{"formula": "rhombohedral TaTiO₂", "sg": "R-3m, #166", "xc": "SCAN", "net magnetization [μ_B/atom]": 0.0}
{"formula": "cubic In₃Ag", "sg": "Pm-3m, #221", "xc": "DFT-PBEsol", "net magnetization [μ_B/atom]": 0.0}
{"formula": "L21 SnZrRu₂", "case": "temperature: 300, mass of: Zr, mass: 47.9", "xc": "Boltzmann equation in r2SCAN+rVV10, with Zr's mass set to 47.9", "remark": "without scattering by electrons", "κ_l,b (300 K, BTE, r2SCAN, mass substitution on one element) [W/(m K)]": 22.64, "κ_L along c at 300 K (r2SCAN BTE, mass of one atomic species changed) [W/(m K)]": 22.64}
{"formula": "hexagonal aluminum fluoride oxide", "sg": "P-6m2, #187", "case": "temperature: 300", "xc": "DFT-r2SCAN", "c-axis lattice thermal conductivity at 300 K from the Boltzmann transport equation with r2SCAN [W/(m K)]": 74.79}
{"formula": "Ca4ZrN3", "sg": "P21/m", "xc": "DFT-r2SCAN", "modulus of rigidity [GPa]": 24, "Young's modulus (Y) [GPa]": 64}
{"formula": "gallium monophosphide", "case": "temperature: 300", "xc": "DFT-HSE06", "c-axis lattice thermal conductivity at 300 K from the Boltzmann transport equation with HSE06 [W/(m K)]": 106.84, "experiment": "thermal conductivity = 0.8 W/(cm K)"}
{"formula": "ringwoodite (dimagnesium silicate)", "xc": "DFT-r2SCAN", "largest eigenvalue of κ_lat (r2SCAN, phonon BTE, T = 300 K) [W/(m K)]": 33.37}
{"formula": "RhIr2Sn3", "sg": "Pnma", "xc": "DFT-r2SCAN", "net magnetization [μ_B/atom]": 0.0}
{"formula": "Ag2HgGeS4", "sg": "I-4", "xc": "DFT-HSE06", "calculated band-gap energy [eV]": 1.6}
{"formula": "elpasolite-type FeLiK₂F₆", "xc": "DFT-r2SCAN", "formation energy from the elements [eV per atom]": -3.0}
{"formula": "tetragonal Rh₂AlO₆", "sg": "P4₂/mnm, #136", "xc": "DFT-r2SCAN", "net magnetization [μ_B/atom]": 0.0}
{"formula": "β-potassium silyl", "xc": "DFT-HSE06", "calculated band-gap energy [eV]": 3.2}
{"formula": "Na15Sc2Se3", "sg": "R-3m", "xc": "DFT-r2SCAN", "volume per atom [Å^3/atom]": 34}
{"formula": "monoclinic Mg₂Si₅N₈", "sg": "Cc, #9", "xc": "Boltzmann equation in the hybrid HSE06", "wave-like tunneling fraction of κ_L at 300 K from the Boltzmann transport equation with HSE06 [%]": 7.11, "lattice thermal conductivity anisotropy ratio κ_max/κ_min at 300 K (BTE, HSE06)": 1.75, "lowest directional lattice thermal conductivity at 300 K from the Boltzmann transport equation with HSE06 [W/(m K)]": 7.87, "mode-averaged relative phonon linewidth ⟨Γ/ω⟩ (HSE06 + BTE, 300 K) [%]": 1.24, "directionally averaged HSE06 κ_L at 300 K [W/(m K)]": 10.7}
{"formula": "tetragonal Mn₄N₃", "sg": "I4/mmm, #139", "xc": "DFT-r2SCAN", "modulus of rigidity [GPa]": 101, "Young's modulus (Y) [GPa]": 245}
{"formula": "rhombohedral Re₃H", "sg": "R-3c, #167", "case": "gap: HSE06", "xc": "Meep, on r2SCAN", "best focus (BF) difference between two pitches on the photomask [nm]": 10.5, "dense L/S contrast of the mask [%]": 90.6}
{"formula": "hexagonal CuNaRb₃SiAs₃", "sg": "P-6, #174", "case": "(10-10) surface plane", "xc": "r2SCAN+rVV10", "surface energy σ [J/m2]": 0.4}
{"formula": "SrCN2", "sg": "C2/m", "xc": "G0W0 with the Bethe-Salpeter equation (from r2SCAN)", "lowest zero-momentum exciton energy E_X (G0W0/BSE) [eV]": 5.54, "calculated electron–hole binding energy counted in the optical gap E_opt [eV]": 1.18}
{"formula": "orthorhombic Ga₂GeTe", "sg": "Pmc2₁, #26", "case": "start: r²SCAN, carriers: holes", "xc": "G0W0@r2SCAN", "G0W0 hole effective mass along the lightest direction [mₑ]": 0.23, "G₀W₀ quasiparticle hole mass in the direction of largest mass [mₑ]": 0.84, "assured DOS mass m_d* for holes from G₀W₀ [mₑ]": 0.33, "N_v*K* (holes, G_0W_0)": 1.1, "assured G₀W₀ valence-band complexity factor": 1.1}
{"formula": "tetragonal boron monoxide", "sg": "I-42d, #122", "xc": "DFT-r2SCAN", "net magnetization [μ_B/atom]": 0.0}
{"formula": "tetragonal Cd₂CN₂S", "sg": "P-4m2, #115", "case": "wavelength: 389, thickness: 2000, diameter: 50, bias: 3, gap: HSE06, bands: semilocal", "xc": "HSE06, with r2SCAN's spin-orbit correction", "calculated photodiode E_g [eV]": 2.65}
{"formula": "orthorhombic Cr₂BiGdO₆", "sg": "Pmc2₁, #26", "case": "(211) surface plane", "xc": "DFT-r2SCAN", "surface energy σ [J/m2]": 1.5}
{"formula": "tetragonal rhenium(IV) oxide", "sg": "P4₂/mnm, #136", "xc": "DFT-r2SCAN", "smallest principal value of ħω_p [eV]": 3.80, "second-highest principal plasma energy divided by the highest": 0.51, "solar absorptance of a flat surface [%]": 41, "light transmittance τ_v of a layer of thickness 20 nm under daylight illumination [%]": 21}
{"formula": "orthorhombic TaAg₂CsTe₄", "sg": "Ama2, #40", "xc": "DFT-HSE06", "calculated direct gap E_g^dir [eV]": 2.02, "calculated E_g (with SOC) [eV]": 1.89}
{"formula": "pyrochlore LHO", "sg": "Fd-3m, #227", "xc": "DFT-HSE06", "calculated direct gap E_g^dir [eV]": 5.95, "mass per unit volume [g cm⁻³]": 7.95, "formation energy with respect to competing phases [meV per atom]": -66, "experiment": "density = 7.84 g/cm³ (pyrochlore)"}
{"formula": "tetragonal Be₂GeSiN₄", "sg": "I-42m, #121", "case": "temperature: 300, grain: 20", "xc": "DFT-r2SCAN", "largest eigenvalue of κ_lat (r2SCAN, phonon BTE, T = 300 K) [W/(m K)]": 111.07, "average lattice thermal conductivity κ_L at 300 K without isotope scattering (Boltzmann transport equation, r2SCAN) [W/(m K)]": 122.36, "4-phonon to total scattering rate ratio for heat-carrying modes (phonon BTE, r2SCAN, 300 K) [%]": 1.6, "phonon mean-free-path at a normalised accumulated thermal conductivity of 0.5 at 300 K (Peierls–Boltzmann equation, r²SCAN) [nm]": 230.5, "κ_ph,a (300 K, r2SCAN BTE) [W/(m K)]": 111.07, "b-axis κ_l at T = 300 K obtained by solving the BTE with the r²SCAN functional [W/(m K)]": 111.07}
{"formula": "rhombohedral dithallium oxide", "sg": "R-3m, #166", "xc": "DFT-r2SCAN", "volume per atom [Å^3/atom]": 24, "experiment": "volume = 22.51 Å³/atom (diffraction)"}
{"formula": "trigonal Ge₆W₈Mo₃As₆Te₅Se₂S₁₅", "sg": "P3, #143", "xc": "r2SCAN+rVV10", "phonon mean-free-path at a normalised accumulated thermal conductivity of 0.5 at 300 K (Peierls–Boltzmann equation, r²SCAN) [nm]": 196.5, "average lattice thermal conductivity κ_L at 300 K without isotope scattering (Boltzmann transport equation, r2SCAN) [W/(m K)]": 26.02, "4-phonon to total scattering rate ratio for heat-carrying modes (phonon BTE, r2SCAN, 300 K) [%]": 10.0}
{"formula": "tetragonal Au₃Cu₂Fe₃", "sg": "P4/mmm, #123", "case": "(110) surface plane", "xc": "DFT-r2SCAN", "surface energy σ [J/m2]": 1.5}
{"formula": "orthorhombic AlLaN₂", "sg": "Pna2₁, #33", "xc": "DFT-r2SCAN", "mass per unit volume [g cm⁻³]": 5.35, "formation energy with respect to competing phases [meV per atom]": 125, "E_coh per atom [eV per atom]": 5.75}
{"formula": "Tm3O4F", "sg": "C2/c", "xc": "DFT-r2SCAN", "bulk modulus B [GPa]": 165}
{"formula": "monoclinic Rh₂ZrY₄N", "sg": "C2/c, #15", "xc": "DFT-PBEsol", "mass per unit volume [g cm⁻³]": 6.64, "formation energy with respect to competing phases [meV per atom]": 61, "N(E_F) [per eV per atom]": 0.75}